Calculated properties

| crystal | space group | system | method | remark | result | measured |
|---|---|---|---|---|---|---|
| Nb5Ta4 | P-3m1, no. 164 | lead at the tantalum position (Pb_Ta) (next to 8 Nb), 1 in every 16 substituted | hybrid DFT (HSE06) | doubtful: it includes the strain energy of another functional's geometry | substitution energy 0.1 eV | - |
| NbMo2Pt | P42/mmc | neutral Nb vacancy, 32-atom cell | DFT (r2SCAN) | - | mean outward shift of the defect site's first shell of neighbours -0.062 Å; largest shift of a host atom 0.188 Å | - |
| Hg3ZnTe4 | R3m | (11-20) surface, 4.5 Å film | DFT-PBEsol | - | electron affinity 3.6 eV | - |
| β-O3Te | - | - | sX-LDA | - | calculated widest gap near the Fermi level 2.708 eV; calculated gap between filled and empty levels 2.708 eV | optical gap 3.1 eV (at an unstated temperature, by diffuse reflectance) |
| Hf2ZrS4Se2 | Cm | sheet, 1 layer | HSE06+D3 | - | ionization potential 6.5 eV | - |
| ordered Mg0.5Cd1.5SnO4 | Pm, no. 6 | - | r2SCAN+D3(BJ)-ATM | - | mean electronic relative permittivity 4.341; long-wavelength refractive index (mean over directions) 2.084 | - |
| Co4Cu9Ru | P-6m2, no. 187 | silver at the copper position (Ag_Cu) (site 4 of 5), Ag doping level: 11.1% | rVV10 | - | density of states within about 0.4 eV of the Fermi level 0.825 states/eV per atom; spin polarisation near the Fermi level -44.57 %; net spin moment of the cell 5.754 μB; largest spin moment on one atom 1.522 μB | - |
| ordered Mg0.5Hg0.5SiAs2 | I-4, no. 82 | gallium at the silicon position (Ga_Si) (site 2 of 2), 1 in every 16 substituted | hybrid DFT (HSE06) | - | calculated widest gap near the Fermi level 1.442 eV; calculated gap between filled and empty levels 0.000 eV | - |
| GeRuTa | P-6m2, no. 187 | neutral missing tantalum atom (v_Ta), 36-atom cell, μi = μi(pure element) | DFT (r2SCAN) | - | formation energy 2.9 eV | - |
| Al5CoPd4 | P4/mmm, no. 123 | (101) slab, 11.6 Å slab | optPBE-vdW | doubtful: it includes the strain energy of another functional's geometry | surface energy 1.8 J/m² | - |
| AsCuTe3 | Cmc21, no. 36 | (010) slab, 9.3 Å slab | DFT-PBEsol | - | surface energy 0.3 J/m² | - |
| CoNiSb2Zr2 | I-42d, no. 122 | (110) slab, 8.5 Å slab | DFT-PBEsol | - | work function 4.2 eV | - |
| B12Ho | Fm-3m, no. 225 | (001) slab, 3.7 Å slab | DFT (r2SCAN) | doubtful | work function 5.9 eV | B12Ho (phase not stated): work function 4.43 eV (compact sample, effective value at 1900 K, thermionic emission) |
| AlCuW | P3112, no. 151 | (0001) slab, 10.6 Å slab | optB88-vdW | - | work function 4.7 eV | - |
| CsHg2InSe4 | I222 | (100) surface, 13.7 Å film | WC | - | ionization potential 5.2 eV | - |
| MoNb2W2 | Fmm2, no. 42 | - | HISS | - | density of states within about 0.2 eV of the Fermi level 0.484 states/eV per atom | - |
| Ag2Br4Hg | I-42m, no. 121 | (101) slab, 5.4 Å slab | DFT-PBEsol | - | surface energy 0.1 J/m² | - |
| InN3Sc2 | Cmcm, no. 63 | (001) slab, 9.1 Å slab | r2SCAN+D3(BJ)-ATM | - | ionization potential 4.2 eV | - |
| FeNi6 | R-3, no. 148 | (10-11) slab, 4.1 Å slab | HISS | doubtful: it includes the strain energy of another functional's geometry | surface energy 1.8 J/m² | - |
| CaO4W | C2/c, no. 15 | zinc at the tungsten position (Zn_W), 1 in every 4 substituted | r2SCAN+rVV10 | - | substitution energy 11.4 eV | - |
| AuCa2Ga | Fm-3m, no. 225 | (110) slab, 10.2 Å slab | hybrid DFT (HSE06) | doubtful: it includes the strain energy of another functional's geometry | surface energy 0.6 J/m² | - |
| rutile O2Sn | - | (101) slab, 5.3 Å slab | rigid-ion Morse (force field) | - | surface energy 2.0 J/m² | - |
| Be2Se5Zn3 | R3m, no. 160 | - | hybrid DFT (HSE06) | - | calculated smallest direct gap 2.962 eV | - |
| Y5Si3 | P63/mcm | - | DFT-PBEsol | - | density of states within about 0.4 eV of the Fermi level 0.684 states/eV per atom | - |
| CuFe2S3 | Pnma, no. 62 | (010) slab, 4.8 Å slab | DFT (LDA) | - | density of states within about 0.2 eV of the Fermi level 0.658 states/eV per atom | - |
| HfN6NbZr4 | P3m1, no. 156 | sulfur at the nitrogen position (S_N) (site 5 of 6), 1 in every 18 substituted | OFR2 | - | density of states within about 0.4 eV of the Fermi level 0.355 states/eV per atom | - |
| IrSi3U | I4mm, no. 107 | (100) slab, 6.2 Å slab | PBEsol+D3(BJ) | - | calculated band gap 0.0 eV | bulk IrSi3U (I4mm): band gap 0 eV (a metal, no gap) |
| Mo2Ir3Rh3 | P-6m2 | Cu substituting for Ir, 1 in 9 | DFT (r2SCAN) | - | density of states within about 0.4 eV of the Fermi level 0.732 states/eV per atom | - |
| C40 CrSi2 | P6222 | Ta substituting for Cr, 1 in 9 | DFT (r2SCAN) | - | net spin moment of the cell 0.938 μB; largest spin moment on one atom 0.332 μB | - |
| Al3As7Ga4 | P1, no. 1 | tin at the aluminum position (Sn_Al) (site 2 of 2), 1 in every 6 substituted | hybrid DFT (HSE06) | doubtful | substitution energy 2.3 eV | - |
| MoSe3SnTe | Pm, no. 6 | - | r2SCAN+rVV10 | - | lattice constant a 6.643 Å; lattice constant b 3.551 Å; lattice constant c 6.732 Å; density 6.428 g/cm³; mean distance to the nearest neighbour 2.610 Å; β of the conventional cell 109.6 ° | - |
| ordered Mg0.25Cd0.25Zn0.5O | I-4, no. 82 | arsenic at the oxygen position (As_O), 1 in every 16 substituted | r2SCAN+D3(BJ)-ATM | doubtful: it includes the strain energy of another functional's geometry | substitution energy 5.4 eV | - |